Simulation summary

compound, symmetry, case, functional, result, expt.
FePt₃, P4/mmm, -, PBEsol, average volume per atom 14.3 A^3/atom, FePt3 (Pm-3m): volume = 14.42 Å³/atom (diffraction)
LiSbS₃, R3c, -, vdW-DF-cx, hole effective mass mh* harmonically averaged over directions 0.785 m₀, -
Pb₂ZrSnO₆, P4mm, "P4mm configuration, 33% heteroatomic pairs", PBE, average volume per atom 14.6 A^3/atom, -
Pb₅Se₄Te, C2/m, -, PET-OMat-S (machine-learned potential), average volume per atom 31.1 A^3/atom, -